Simulation summary

cubic perovskite BaNbO₃ (Pm3̄m, No. 221), arsenic-for-niobium substitution (AsNb), 1/7 substitution by r2SCAN -> a 4.129 angstrom, mean dopant-site bond length (CN = 6) 2.195 angstrom, change in average atomic volume 2.189 %
(101̄0) KAg₂ surface (P6₃/mmc, No. 194), 14.9-Å-thick slab by vdW-DF3-opt2 -> work function φ 2.63 eV
Sc4CS3 (I4/mmm), (100) surface, 10.1 Å film by r2SCAN+D3(BJ) (remark: doubtful: it includes the strain energy of another functional's geometry) -> E_surf 0.92 J/m²
Sc₂ZrNi₄Si₄ (Immm, No. 71), germanium-for-silicon substitution (GeSi) (9-fold site), x_Ge = 12.5% by rSCAN -> N(E) within ~0.4 eV of EF 0.485 states/eV per atom
CdPSe2S (C2/m), sheet, 2 layers by LDA -> me* 0.17 m₀
(0001) Ti₂Mo₅ surface (R3̄m, No. 166), 12.7-Å-thick slab by rMS-RPBEl (remark: doubtful: it includes the strain energy of another functional's geometry) -> E_surf 3.33 J/m²
PdNb2S4Se2 (C2/m), Ga substituting for Pd, 1 in 5 by rVV10 -> N(E) within ~0.4 eV of EF 0.187 states/eV per atom
NaCu4S4 (P-3m1), neutral Cu vacancy (4-fold site), 36-atom cell, from the pure elements by MACE-MPA-0 (machine-learned potential) -> defect formation enthalpy ΔHf 0.82 eV
In4Ga3N7 (R3m), neutral Cu interstitial, 42-atom cell by r2SCAN+rVV10 -> calculated E_gap (HOMO-LUMO) 0.000 eV
K4Pd2TeSe3 (Cm) by PBEsol -> G_Hill 9.74 GPa, polycrystalline Young's modulus (Hill) 26.19 GPa, maximum zone-centre phonon frequency ω_max of the modelled cell 233.7 cm^-1, mixing enthalpy with respect to Cmc21 K₂PdSe₂ and Cmc21 K₂PdTe₂ 8.819 meV per atom, ν_VRH 0.344, polycrystalline P-wave velocity 3.102 km/s
K6InTe4Cl (P63mc), I substituting for Te (4-fold site), 1 in 8 by MS0 (remark: doubtful: it includes the strain energy of another functional's geometry) -> ΔE_sub 0.29 eV
Rh₂Pt₉Au (P4/mmm, No. 123), cobalt-for-rhodium substitution (CoRh), 1/4 substitution by r2SCAN -> a 3.924 angstrom, lattice parameter c 11.85 angstrom, mean dopant-site bond length (CN = 12) 2.748 angstrom, change in average atomic volume -0.365 %
As₂Se₃ (P3̄m1, No. 164), 2D sheet, 3-layer slab by rVV10 -> hole effective mass (harmonic mean over directions) 0.446 m₀
Mn₄SnSb₃ (P6̄m2, No. 187), lead-for-tin substitution (PbSn), 1/4 substitution by PBEsol -> a 4.005 angstrom, lattice parameter c 10.86 angstrom, mean dopant-site bond length (CN = 6) 2.732 angstrom, change in average atomic volume 0.649 %
Hf2Si (I4/mcm) by r2SCAN -> a 6.551 angstrom, lattice parameter c 5.162 angstrom [experiment: a = 6.553, c = 5.186 Å (polycrystal, X-ray powder diffraction)]
MgY₂Ag (Fm3̄m, No. 225), copper-for-silver substitution (CuAg), 1/8 substitution by rVV10 -> ΔE_sub 0.32 eV